Simulation summary

Formula; Space group; System; Method; Remark; Calculated bandgap [eV]; expt.
Ge1 Mn2 Se4; Cmmm; -; DFT-LDA; not the ground state; 0.0; -
O1 V1; P4/nmm; sheared by +0.75% between the [100] and [001] axes; HSEsol; -; 0.0; -
fluorite-type SrCl2; -; -; DSH; -; 8.3; band gap = 7.5 eV
Ga2B4N3P3; C222; -; HSE06 hybrid DFT; -; 1.1; -
Al2 Mo1 Pt1; P4/mmm; biaxial ε_∥ = -2%, (001) plane; HSEsol+SOC; -; 0.0; -
Al1 Cu1 Rh2; Fm-3m; -; PBEsol+SOC; -; 0.0; -
Mg1 O2 Zn1; R-3m; -; DD-RSH-CAM; -; 6.2; Mg0.5Zn0.5O (alloy): band gap = 4.5 eV (film, metastable solid solution)
In1 O6 Sr2 Ta1; Fm-3m; cell parameters taken from Sr2FeTaO6; evGW0@r2SCAN; -; 6.9; unstrained In1 O6 Sr2 Ta1 (P21/c): band gap = 3.84 eV (powder, diffuse reflectance)
O2 Sr1 Zn1; R-3m; under 6 GPa pressure; r2SCAN+D3(BJ); -; 3.0; O2 Sr1 Zn1 (Pnma): band gap = 3.95 eV (nanostructure, optical absorption edge)
Mg1 O3 Si1; C2/m; biaxial ε_∥ = +2.4%, (001) plane; AM05; -; 4.3; unstrained Mg1 O3 Si1 (enstatite, Pbca): band gap = 8.8 eV (300 K, normal-incidence specular reflectance)
Al6 Cu1 Ta1; P4/mmm; -; GGA-PBEsol; -; 0.0; -
Ca1 O2; Pa-3; -; HSE06 hybrid DFT; -; 5.6; -
Ba6 S3 Se5 Zr1; Fmm2; -; HSE06 hybrid DFT; -; 2.9; -
Bi2 Ge1 Se5 Sn1; R3m; -; HSE06 hybrid DFT; doubtful: the gap is so narrow that the bands may be crossed or inverted; 0.1; -
Si; P21/m; -; TASK; -; 0.6; Si (cubic, Fd-3m): band gap = 1.11 eV
TiO; P-62m; +4.5% biaxial strain in the (0001) plane, other dimensions held; WC; -; 0.0; -